| Formula | Symmetry | System | Theory | Remark | Result | experiment |
|---|---|---|---|---|---|---|
| FeTlO3 | R-3c, No. 167 | treated as non-magnetic | GGA-PBE | - | volume 10.8 Å³/atom | FeTlO3 (Pnma): volume 11.28 Å³/atom (diffraction) |
| Al5Mo | P6322, No. 182 | - | PET-OMat-S (machine-learned potential) | - | volume 15.4 Å³/atom | volume 15.43 Å³/atom (diffraction) |
| Cs2TeCl3Br3 | R3m, No. 160 | - | PET-OMAD-S+D3(BJ) (machine-learned potential) | - | formation energy -1.43 eV/atom | - |
| ordered Cd0.5Zn0.5Te | R3m, No. 160 | +2% biaxial (0001) strain at constant perpendicular cell length | DFT-LDA | - | electron effective mass 0.06 m_e | - |
| NbYO4 | P-4m2, No. 115 | - | GGA-PBE | doubtful | electron effective mass 0.65 m_e | - |
| B6N5P | Cm, No. 8 | under biaxial strain of -2.4% in the (001) plane | GFN1-xTB (tight binding) | - | volume 6.6 Å³/atom | - |
| MnBaSb2 | I4/mmm, No. 139 | - | GGA-PBE | - | volume 30.5 Å³/atom | volume 31.22 Å³/atom (diffraction) |
| Si2N2O | Cmc21 | +2% uniaxial strain along [010] | GGA-PBE | - | volume 12.3 Å³/atom | unstrained Si2N2O (Cmc21): volume 11.81 Å³/atom (diffraction) |
| KInSe2 | P-4m2 | - | GGA-PBEsol | doubtful: the cell is unstable against strain in DFT | elastic constant C11 50.17 GPa; elastic constant C12 6.43 GPa; elastic constant C13 21.04 GPa; elastic constant C33 57.83 GPa; elastic constant C44 -10.25 GPa | - |
| Ru4N | Pm-3m, No. 221 | - | GGA-PBEsol | - | lowest optical phonon at the zone centre (negative if imaginary) -164.2 cm⁻¹ | - |
| Al2Ta7TiC6 | P3m1, No. 156 | under biaxial strain of -0.5% in the (0001) plane | GGA-PBEsol | - | volume 12.5 Å³/atom | - |
| Ga6AsN5 | P31m | +0.8% biaxial strain in the (0001) plane | SevenNet-0 (machine-learned potential) | - | energy relative to the unstrained cell 0.939 meV/atom; mean in-plane stress, positive in tension 1.397 GPa | - |
| LuFeCo4Al7 | Imm2 | - | GGA-PBE | - | lattice constant a 5.060 Å; lattice constant b 8.449 Å; lattice constant c 8.439 Å | - |
| Co4Hf4Si7 | I4/mmm | - | MACE-MPA-0 (machine-learned potential) | - | volume 13.8 Å³/atom | - |
| CoCuInAl | P4mm | - | PET-OMat-S (machine-learned potential) | without LO-TO splitting | highest zone-center phonon 303 cm-1 | - |
| Ga4InP4Sb | R3m, No. 160 | +0.5% [0001] uniaxial strain | GGA-PBEsol | - | energy relative to the unstrained cell 0.197 meV/atom; uniaxial stress, positive in tension 0.659 GPa | - |
| NbSSe | P-6m2, No. 187 | under biaxial strain of +1.5% in the (0001) plane | vdW-DF2 | doubtful | density of states within about 0.4 eV of the Fermi level 0.726 states/eV per atom | - |
| CuInO | P-42m, No. 111 | - | MACE-MPA-0 (machine-learned potential) | - | lowest optical phonon at the zone centre (negative if imaginary) -26.06 cm⁻¹ | - |
| pyrochlore Mn2Y2O7 | - | AFM, alternating (001) planes | PBEsol+U | - | largest spin moment on one atom 2.827 μB | - |
| ZrZnH6 | R-3m, No. 166 | at a pressure of 20 GPa | r²SCAN+rVV10 | doubtful | density of states within about 0.2 eV of the Fermi level 0.029 states/eV per atom | - |
| SnBi4Te7 | P-3m1 | - | rev-vdW-DF2 | - | hole mass (harmonic mean over directions) 0.080 m_e | - |
| ordered Ge0.75Si0.25 | P3m1, No. 156 | shear strain of +5.4% between the [1-100] and [0001] directions | optB86b-vdW | - | lowest optical phonon at the zone centre (negative if imaginary) 55.26 cm⁻¹ | - |
| HfTi2NbN4 | P2/m | +2.25% shear strain between [100] and [010] | r2SCAN meta-GGA | - | density of states within about 0.2 eV of the Fermi level 0.423 states/eV per atom | - |
| PdCo3Si4 | R3, No. 146 | - | GFN1-xTB (tight binding) | without LO-TO splitting | highest zone-center phonon 380 cm-1 | - |